With r2SCAN+D3(BJ), we obtain for K2CdFCl3 (space group Immm) a mean atomic volume of 25 Å3/atom.
With vdW-DF3-opt1, we obtain for Zn₃S₂Te (space group R3m, #160) a mean atomic volume of 22 Å3/atom.
Calculations on VPt₂Ni₂ (space group C2/m, #12) with vdW-DF3-opt1 yield a mean atomic volume of 13 Å3/atom.
With r2SCAN-L, we obtain for Hf₃B₄ (space group Immm, #71) a mean atomic volume of 12 Å3/atom.
Calculations on MgZnCdSSe2 (space group Cc) with SOGGA11 yield a mean atomic volume of 26 Å3/atom.
With MACE-MPA-0 (machine-learned potential), we obtain for Cu₂ZnSiSeSTe₂ (space group Cm, #8) a mean atomic volume of 24 Å3/atom.
With HISS, we obtain for YV₂Ga₂ (space group I4/mmm, #139) a mean atomic volume of 17 Å3/atom.
With LDA, we obtain for V₆AgNi (space group Pm-3, #200) a mean atomic volume of 13 Å3/atom.
Calculations on AuSbAs (space group P3m1) with PBEsol yield a mean atomic volume of 21 Å3/atom.
With LDA, we obtain for In₂GaAsSb₂ (space group I-4m2, #119) a mean atomic volume of 30 Å3/atom.
Calculations on ReB2-type OsB₂ with mBEEF yield a mean atomic volume of 9 Å3/atom. Experiment gives OsB2 (Pmmn) a volume of 9.14 Å³/atom (diffraction).
With MACE-MPA-0 (machine-learned potential), we obtain for β-Ge₃N₄ (at 10 GPa) a mean atomic volume of 12 Å3/atom.
With rVV10, we obtain for SnWPt₂S₄Se₄ (space group C2/m, #12) a mean atomic volume of 22 Å3/atom.
Calculations on AlBP₂ (space group P3m1, #156) (-1% uniaxial strain along [11-20]) with PBEsol+D3(BJ) yield a mean atomic volume of 15 Å3/atom.
Calculations on Y₃Zr₂TiN₆ (space group C2/m, #12) with PBEsol yield a mean atomic volume of 12 Å3/atom.
With r²SCAN, we obtain for Hf₂CoN (space group Cmcm, #63) (-1.6% uniaxial strain along [010]) a mean atomic volume of 14 Å3/atom.